Computed values

| crystal | space group | system | theory | remark | result | observed |
|---|---|---|---|---|---|---|
| Ca4CuO5 | #87 | at the lattice parameters of Ca4AgO5 | r2SCAN meta-GGA | - | avg. NN distance rNN 2.334 Å; average of the 6 shortest interatomic distances from the Cu site 2.325 Å | - |
| Sn5Si10C | #156 | - | vdW-DF2 | doubtful: it includes the strain energy of another functional's geometry | formation energy per atom 0.35 eV per atom | - |
| zinc indium selenide | #111 | - | PET-OMat-S (machine-learned potential) | - | formation energy per atom -0.60 eV per atom | - |
| ZrNb2Ti3Ge2Si | #38 | - | vdW-DF-cx | - | DOS near EF (about ±0.2 eV) 0.353 states/eV per atom | - |
| NbRuCo | #194 | - | DFT (PBEsol) | - | DOS near EF (about ±0.2 eV) 0.736 states/eV per atom; GH 109.9 GPa; Hill-averaged Young's modulus 290.3 GPa; elastic tensor component C11 460.5 GPa; elastic tensor component C12 193.9 GPa; elastic tensor component C13 163.9 GPa | - |
| Mo4Co3Ir | #25 | 4 GPa | PET-OMat-S (machine-learned potential) | - | mean atomic volume 13.3 Å³ per atom | - |
| Pb2HgZnSe4 | Pmmm | - | revTPSS | - | calculated electronic band gap 0.00 eV | - |
| inverse Heusler Fe2CoGe | - | (110)-plane biaxial strain: -1% | r2SCAN meta-GGA | - | net magnetic moment μ 1.45 μB/atom | unstrained Fe2CoGe (F-43m): saturation moment per atom 1.25 μB (polycrystal, 5 K, SQUID magnetometry at 5 T) |
| BaCu2SiSe4 | #23 | uniaxial ε_[100] = +1.6%, ε⊥ = 0 | HSE06 hybrid DFT | - | calculated lowest direct bandgap 1.777 eV; strain energy Es 1.343 meV/atom; uniaxial normal stress (compression negative) 1.454 GPa | unstrained BaCu2SiSe4 (P3221): band gap 2.62 eV (powder) |
| CaInSn | #194 | 0.5 GPa | r2SCAN+SOC | doubtful | DOS near EF (about ±0.2 eV) 0.314 states/eV per atom | - |
| Nb7Ge | #200 | - | PET-OMat-S (machine-learned potential) | without LO-TO splitting | highest-frequency Γ mode without LO–TO splitting 265 cm^-1 | - |
| BaZnSb2 | #129 | (001)-plane biaxial strain: +2.4% | HSE06 hybrid DFT | doubtful | DOS near EF (about ±0.2 eV) 0.116 states/eV per atom | - |
| AuAlSTe | #24 | - | HSE06 hybrid DFT | - | electron effective mass 0.15 mₑ | - |
| C2H6N10S2 | P-1 | - | MACE-MPA-0+D3(BJ) (machine-learned potential) | - | bulk modulus B0 24 GPa | - |
| SnTiVN4 | #36 | - | TM | - | DOS near EF (about ±0.4 eV) 0.310 states/eV per atom | - |
| HfTiZr2Te8 | #5 | - | r2SCAN+D3(BJ) | - | average of the 3 shortest interatomic distances from the Te site 2.863 Å | - |